1. monoclinic HfO2 in P21/c: PBEsol (remark: doubtful) hole mass (harmonic mean over directions) 2.614 m_e
2. ZrN in Fm-3m, keeping the TiN lattice: PBEsol elastic constant C44 130.9 GPa
3. ordered Ge0.25Si0.75 in P3m1, biaxially strained by -1% in the (10-10) plane: GFN1-xTB (tight binding) theoretical smallest direct gap 0.655 eV
4. RbGeI3 in Pm-3m: PBEsol volume 39.2 Å³ per atom; vs experiment: volume = 43.07 Å³/atom (diffraction)
5. K2CoMnF8 in P2_1/c: r2SCAN largest spin moment on one atom 3.670 μB
6. ZrCl4 in P2/c: PBE+D3(BJ) (remark: without LO-TO splitting) highest zone-center phonon 396 cm⁻¹
7. CSi5 in P-6m2, (0001) in-plane biaxial strain of +1%, no out-of-plane cell relaxation: GFN1-xTB (tight binding) theoretical band gap 0.00 eV
8. rock-salt LuTe: PBE volume 27.6 Å³ per atom; vs experiment: volume = 26.48 Å³/atom (diffraction)
9. trigonal Te in P3_221, pressure: 0.5 GPa: LDA lowest optical phonon at the zone centre (negative if imaginary) 79.52 cm⁻¹
10. Ti3MoRuCo in P4mm: MACE-MPA-0 (machine-learned potential) formation energy -0.43 eV per atom
11. Zr3Mo3Bi2 in R32, biaxially strained by -2% in the (0001) plane: PET-MAD-S 1.6 (machine-learned potential) energy relative to the unstrained cell 13.36 meV/atom, mean in-plane stress, positive in tension -5.761 GPa
12. HfSn3S8 in C2/m, biaxially strained by +1% in the (100) plane: r2SCAN+D3(BJ) hole mass (harmonic mean over directions) 0.715 m_e, energy relative to the unstrained cell 2.166 meV/atom, mean in-plane stress, positive in tension 1.560 GPa
13. ordered Na0.75Li0.25S in P-3m1, biaxially strained by -2.4% in the (0001) plane: HSE06@PBE theoretical smallest direct gap 2.271 eV
14. GaAlAsSb in R3m, (0001) in-plane biaxial strain of +2%, no out-of-plane cell relaxation: r2SCAN theoretical band gap 0.56 eV
15. Ti2ZnN2 in P4mm: PBE density 4.132 g/cm³, mean distance to the nearest neighbour 1.994 Å, lattice constant a 3.922 Å, lattice constant c 4.942 Å, mean distance from the Zn site to its first shell of neighbours 2.005 Å
16. Ti4Fe6CoGe6 in Im-3m: PBE magnetic moment 0.30 μB per atom
17. ScGa2Al2N5 in P1: PBE formation energy -0.81 eV per atom
18. Bi2Pd in I4/mmm, -2.4% uniaxial strain along [110]: LDA density of states within about 0.2 eV of the Fermi level 0.396 states/eV per atom, mean Fermi velocity 9.160 10⁵ m/s, energy relative to the unstrained cell 2.799 meV/atom, uniaxial stress, positive in tension -1.394 GPa
19. Cu2InAlO4 in P-3m1: r2SCANh theoretical band gap 1.66 eV
20. SnSi3C2Ge2 in Pm, pressure: 20 GPa: GFN1-xTB (tight binding) (remark: doubtful: it relaxed to a cell whose proportions differ from the given one's by over 8%) density of states within about 0.2 eV of the Fermi level 0.191 states/eV per atom
21. ordered ZnSe0.5Te0.5 in R3m: WC theoretical smallest direct gap 0.353 eV; vs experiment: ZnSe0.5Te0.5 (alloy, F-43m): band gap = 2.3 eV
22. ordered V3Sn0.5Ge0.5 in Pm-3, biaxially strained by +1.5% in the (001) plane: SevenNet-0 (machine-learned potential) volume 14.6 Å³ per atom
23. tetragonal BiOCl in P4/nmm: r2SCAN theoretical band gap 3.02 eV; vs experiment: band gap = 3.3 eV (layered tetragonal, powder, diffuse reflectance)
24. BaCdF2Cl2 in R-3m, keeping the BaHgF2Cl2 lattice: LDA theoretical band gap 2.88 eV